Ru2MnSn in Cmcm; r2SCAN meta-GGA; modulus of rigidity 103 GPa; elastic modulus 263 GPa
monoclinic MnTi7O16 in P2/m; HSE06 hybrid DFT; calculated bandgap energy 2.67 eV
tetragonal MnCoSb in P4/nmm; r2SCAN meta-GGA; mass density 7.79 g/cm^3; cohesive energy 3.67 eV atom⁻¹; electronic DOS g(E_F) 0.352 per eV per atom
1T-MoS2 in P-3m1; r2SCAN+D4; mean atomic volume 18.0 Å³ per atom; vs experimental value: MoS2 (R3m): volume = 17.61 Å³/atom (diffraction)
rhombohedral Cu2MgTe2 in R-3m; HSE06 hybrid DFT; calculated minimum vertical gap between the valence and conduction bands 1.61 eV; calculated SOC-corrected band gap 1.40 eV
tetragonal BaRu2Sb2 in I4/mmm; r2SCAN meta-GGA; mass density 7.86 g/cm^3; energy relative to competing phases 50 meV per atom; cohesive energy 4.47 eV atom⁻¹; electronic DOS g(E_F) 0.32 per eV per atom
cubic CaIrGe3 in Pm-3n, (110) surface plane; r2SCAN meta-GGA; E_surf 1.05 J/m²
Na5Li(C2O4)3 in P1; HSE06 hybrid DFT; calculated bandgap energy 4.96 eV
tetragonal NdOsGeSi2 in I4mm, (213) surface plane; r2SCAN meta-GGA; E_surf 1.55 J/m²
cubic MgRh3B in Pm-3m; r2SCAN+rVV10; calculated bandgap energy 0.00 eV
monoclinic Cs2Ta2Te3S3 in C2; r2SCAN+rVV10; mean atomic volume 32.3 Å³ per atom
monoclinic BiTaO5 in Cc; HSE06 hybrid DFT; calculated minimum vertical gap between the valence and conduction bands 2.12 eV
orthorhombic TaPt in Pmma, (001) surface plane; r2SCAN meta-GGA; E_surf 2.18 J/m²
cubic LiMg2Pt in Fm-3m; r2SCAN meta-GGA; formation energy per atom -0.65 eV atom⁻¹
triclinic H8Si9C4O15F6 in P1; HSE06 hybrid DFT; calculated minimum vertical gap between the valence and conduction bands 5.48 eV
monoclinic Mg2ZnBeTe4 in Pc; a search for surface states (r2SCAN+rVV10) (remark: may differ on a face or cut of like energy); surface band gap (semilocal DFT) 2.72 eV